Computed values

Task: estimate the MACE-MPA-0 (machine-learned potential) result for O4 Sb1 Sc1 [I41/amd, tetragonal].
Answer: K0 150 GPa

Task: estimate the LDA result for Ge7C [Pmn21].
Answer: K0 86 GPa

Q: What does GFN1-xTB (tight binding) give for Ga3AlAs3Sb [Amm2]?
A: The K0 is 58 GPa.

Q: What does GGA-PBEsol give for Al4PAs2Sb [P3m1] (on the lattice of Ga4PAs2Sb)?
A: The K0 is 72 GPa.

Task: estimate the GGA-PBEsol result for Ce1 O1 Rb1 Se1 [Pmm2, orthorhombic].
Answer: K0 29 GPa

Task: estimate the PET-OMAD-S (machine-learned potential) result for Cl1 H2 Lu1 [P6/mmm, hexagonal].
Answer: K0 66 GPa

Q: What does PET-MAD-S 1.6 (machine-learned potential) give for ZrV3Si4 [Pm]?
A: The K0 is 164 GPa.

Q: What does GGA-PBE give for ScInN2 [P4/mmm]?
A: The K0 is 169 GPa.

In the lab, SrRuO3 (orthorhombic perovskite, Pnma) shows a bulk modulus of 192 GPa (powder, 300 K, high-pressure XRD equation of state).
Task: estimate the GGA-PBEsol result for cubic perovskite monostrontium ruthenate.
Answer: K0 182 GPa

Task: estimate the GGA-PBE result for ordered Na0.5Li0.5TaO3 [R32, rhombohedral].
Answer: K0 139 GPa

Q: What does MEAM (force field) give for Fe3CoNi [R3m]?
A: The K0 is 188 GPa.

Q: What does GGA-PBEsol give for ordered GeS0.5Se0.5 [R-3m, rhombohedral]?
A: The K0 is 69 GPa.

Q: What does GGA-PBEsol give for ScAu2 [P6/mmm] (at 3 GPa)?
A: The K0 is 135 GPa.

Task: estimate the MACE-MPA-0 (machine-learned potential) result for Mo3 N4 Ti1 [P-3m1, trigonal].
Answer: K0 395 GPa

Task: estimate the PET-OMAD-S (machine-learned potential) result for Ge2 Si3 Sn1 [Imm2, orthorhombic].
Answer: K0 70 GPa

Task: estimate the GGA-PBEsol result for Mg1 Pb1 S1 Se1 [R3m, rhombohedral].
Answer: K0 62 GPa

Task: estimate the MACE-MPA-0 (machine-learned potential) result for W5Nb [Cmmm].
Answer: K0 334 GPa

When Mn (I-43m) is measured, the bulk modulus is 123.56 GPa (298 K).
Q: What does GGA-PBEsol give for Mn [Im-3m]?
A: The K0 is 254 GPa.

Q: What does PET-OMAD-S (machine-learned potential) give for gallium bismide [F-43m, cubic] (with the lattice vectors of GaSb)?
A: The K0 is 65 GPa.

Q: What does SevenNet-0 (machine-learned potential) give for Hf1 Nb1 O8 Ti2 [Cmm2, orthorhombic]?
A: The K0 is 200 GPa.

Q: What does GGA-PBE give for Al2 Ga3 In1 P6 [Pm, monoclinic]?
A: The K0 is 75 GPa.

Task: estimate the GFN1-xTB (tight binding) result for S4 W1 Zr1 [P-3m1, trigonal] (remark: doubtful: it relaxed to a cell whose proportions differ from the given one's by over 8%).
Answer: K0 58 GPa

Experiment gives unstrained AlN (rocksalt, Fm-3m) a bulk modulus of 221 GPa.
Task: estimate the MACE-MPA-0 (machine-learned potential) result for AlN [Fm-3m] (on the lattice of TiN).
Answer: K0 140 GPa

Task: estimate the GGA-PBEsol result for Al1 B2 N2 P1 [P3m1, trigonal].
Answer: K0 213 GPa